FeCoAl2 in Fm-3m, (110) surface, 6.0 Å film
functional: r2SCAN
remark: doubtful
work function Φ: 4.7 eV

Ba5Sb4 in P21/c, sulfur-for-antimony substitution (7-fold site), 1 in 16
functional: PBEsol
substitution energy E_sub: -1.7 eV

Nb2VMo in F-43m, (110) surface plane, 4.5 Å film
functional: WC
remark: doubtful: it includes the strain energy of another functional's geometry
surface energy: 2.6 J/m²

Hg2Zn4S3Se3 in P1, bismuth-for-sulfur substitution (site 2 of 3), 1 in 6
functional: r2SCAN
substitution energy E_sub: 2.6 eV

HfVO4 in P21/c, (001) surface plane, 14.6 Å film
functional: HSE06
remark: doubtful: it includes the strain energy of another functional's geometry
surface energy: 1.0 J/m²

La3Cu4Zn7 in C2/m, neutral zinc vacancy defect (next to 3 Cu and 5 Zn), 28-atom cell
functional: r²SCAN+SOC
DOS near EF (about ±0.4 eV): 0.568 states/eV per atom

NbMoN in P3m1, (11-20) surface plane, 6.2 Å film
functional: MS0
remark: doubtful: it includes the strain energy of another functional's geometry
surface energy: 2.1 J/m²

Cs2CrF6 in Fm-3m, (110) surface plane, 9.4 Å film
functional: SevenNet-l3i5 (machine-learned potential)
surface energy: 0.2 J/m²

SrAgCu2Sb2 in P-3m1
functional: HSE06
DOS near EF (about ±0.4 eV): 0.359 states/eV per atom

CdZnO2 in Cmc21, (010) surface plane, 19.0 Å film
functional: HSEsol
remark: doubtful: this k-mesh is coarse for a metal
ionisation energy: 6.1 eV

Ru3CuAl4 in Pmmm
functional: HSE06
DOS near EF (about ±0.4 eV): 0.181 states/eV per atom

Y2ScAs2 in P4/mbm, neutral Y vacancy, 30-atom cell
functional: HSE06
DOS near EF (about ±0.4 eV): 0.464 states/eV per atom

LN-type zinc metastannate, ruthenium-for-zinc substitution, 1 in 8
functional: r²SCAN+D3(BJ)-ATM
net spin magnetic moment per cell: 0.073 μB
maximum spin magnetic moment on a single atom: 0.056 μB

ScZnSn in Pnma, (010) surface plane, 8.6 Å film
functional: HSEsol
remark: doubtful: it includes the strain energy of another functional's geometry
surface energy: 1.2 J/m²

scheelite-type CaMoO4 in I41/a
functional: PBEsol+SOC
theoretical maximum gap around the Fermi energy: 3.544 eV
theoretical HOMO-LUMO energy gap ΔEHL: 3.544 eV
measured: band gap = 3.79 eV (tetragonal scheelite, powder, UV-vis diffuse reflectance)

SrRh6GeAs3 in P-6m2, neutral germanium-on-arsenic antisite, 33-atom cell, from the pure elements
functional: BEEF-vdW
remark: doubtful: it includes the strain energy of another functional's geometry
formation enthalpy: -0.1 eV

Ni4Cu in I4/m, (110) surface plane, 7.8 Å film
functional: PET-OMat-S (machine-learned potential)
surface energy: 2.6 J/m²

RbNaO in P4/nmm, (100) surface plane, 10.1 Å film
functional: HSE06
theoretical minimum direct energy gap: 1.951 eV

ZrCu2Ga in P63/mmc, (10-10) surface plane, 3.6 Å film
functional: LDA
DOS near EF (about ±0.2 eV): 0.939 states/eV per atom

TiAl2 in Pmmn, (100) surface plane, 7.7 Å film
functional: PBEsol
surface energy: 1.6 J/m²

CoS2Cl2 in C2/m, (001) surface, 7.0 Å film
functional: LDA
remark: doubtful: it includes the strain energy of another functional's geometry
surface energy: 0.4 J/m²

ZrMoSeTe3 in P3m1, neutral Te vacancy (site 3 of 3), 24-atom cell, from the pure elements
functional: rVV10
formation enthalpy: 1.3 eV

NiSnBi, (11-20)-oriented film, about 8 Å thick (on the ordered crystal's own axes)
functional: r2SCAN
remark: doubtful
DOS near EF (about ±0.2 eV): 0.422 states/eV per atom

NaLi2LaP2 in P-3m1, (11-20) surface plane, 6.4 Å film
functional: HSE12
theoretical minimum direct energy gap: 1.714 eV